* ScRuNiIn intermetallic in F-43m: DFT-PBEsol electrical resistivity at 300 K 14 micro-ohm cm
* fluorite-type NiSi2, (110)-plane biaxial strain: -1.5%: DFT-PBEsol electrical resistivity at 300 K 11 micro-ohm cm; vs lab value: unstrained NiSi2 (Fm-3m): resistivity 50 μΩ cm (approximate)
* ordered W0.5Mo0.5 in Fd-3m: DFT-PBEsol electrical resistivity at 300 K 6 micro-ohm cm
* NbVW intermetallic in Imma: DFT-PBEsol electrical resistivity at 300 K 15 micro-ohm cm
* TaNiSi in F-43m, +2% biaxial strain in the (001) plane, other dimensions held: DFT-r2SCAN (remark: doubtful) electrical resistivity at 300 K 75 micro-ohm cm
* V6C3N2 in C2/m, using the Ti6C3N2 cell parameters: DFT-PBEsol electrical resistivity at 300 K 42 micro-ohm cm
* CaMg2Au2 intermetallic in I4/mmm: DFT-r2SCAN electrical resistivity at 300 K 9 micro-ohm cm
* Nb4CN in P-3m1: DFT-PBEsol electrical resistivity at 300 K 22 micro-ohm cm
* ZnMoPt6 intermetallic in P4/mmm, using the MgMoPt6 cell parameters: DFT-r2SCAN electrical resistivity at 300 K 33 micro-ohm cm
* Ca5Mg intermetallic in P-62m: DFT-PBEsol (remark: doubtful) electrical resistivity at 300 K 48 micro-ohm cm
* PtCoO2 in R-3m, +0.75% shear strain between [0001] and [11-20]: DFT-PBEsol electrical resistivity at 300 K 4 micro-ohm cm; vs lab value: unstrained PtCoO2 (delafossite, R-3m): resistivity 2.1 μΩ cm (single crystal, in the basal plane, 295 K, four-probe a.c. transport)
* yttrium indium silicide (Y2InSi) in Amm2: DFT-r2SCAN electrical resistivity at 300 K 37 micro-ohm cm
* MgTi2C in P63/mmc: DFT-r2SCAN electrical resistivity at 300 K 20 micro-ohm cm
* Hf4CN3 in P-3m1, using the Nb4CN3 cell parameters: DFT-PBEsol electrical resistivity at 300 K 14 micro-ohm cm
* HfV5 in P-3m1, on the lattice of NbV5: DFT-PBEsol (remark: doubtful) electrical resistivity at 300 K 83 micro-ohm cm
* ordered Hf1.5Zr0.5Al in P-3m1, using the Hf3NbAl2 cell parameters: DFT-PBEsol electrical resistivity at 300 K 44 micro-ohm cm